LDA run on cubic mercury telluride (HgTe) in F-43m, (1 1 0) face, 9.2 Å slab finished: valence band maximum below the vacuum level = 5.2 eV [lab value: HgTe (F-43m): ionisation energy = 5.5 eV (photoelectric threshold)]
PBE run on orthorhombic dicalcium stannide finished: unit cell dimension a = 7.765 angstrom, b = 5.137 angstrom, cell length c = 9.580 angstrom, crystal density = 3.456 g/cm^3, nearest-neighbor distance averaged over all atoms = 3.218 angstrom, shortest interatomic distance = 3.155 angstrom [lab value: a = 7.975, b = 5.044 Å (experimental column, on the paper's own axes), density = 3.47 g/cm³ (single crystal, 273 K)]
PET-OMAD-S (machine-learned potential) run on monoclinic PdSSe in P2_1/c finished: arithmetic mean of the Voigt and Reuss shear moduli = 19.63 GPa, Young's modulus (Voigt–Reuss–Hill average) = 50.22 GPa, Poisson's ratio (Voigt–Reuss–Hill average) = 0.279, longitudinal acoustic velocity (polycrystalline average) = 3.270 km s⁻¹, vt (polycrystal) = 1.810 km s⁻¹, Debye temperature (elastic) = 220.8 K
r²SCAN run on TaNbP2 in Cm, neutral Kr interstitial, 36-atom cell finished: maximum atomic displacement in the host lattice = 1.785 angstrom
optB86b-vdW run on monoclinic PtS4Sn in P2/m, ultrathin sheet, number of layers: 3 finished: conduction band minimum below the vacuum level = 5.1 eV
PBEsol run on rocksalt tin telluride(0 0 1) slab in Fm-3m, 12.6 Å slab finished: nearest-neighbor distance averaged over all atoms = 2.959 angstrom, film thickness (nucleus to nucleus) = 9.481 angstrom, shortest interatomic distance = 2.944 angstrom
WC run on CoCuGe2 in Pmn21, (100) surface, 8.7 Å film finished: D(E) averaged from about 0.2 eV below to about 0.2 eV above EF = 0.589 states/eV per atom
PBEsol run on In2AlAs2Sb in P3m1, Mg substituting for In (next to 3 As and 1 Sb), under -1.6% of biaxial strain in the (0001) plane (on the ordered crystal's own axes), 25% Mg (remark: doubtful) finished: net spin magnetisation per cell = 0.207 μ_B, maximum spin magnetic moment on a single atom = 0.050 μ_B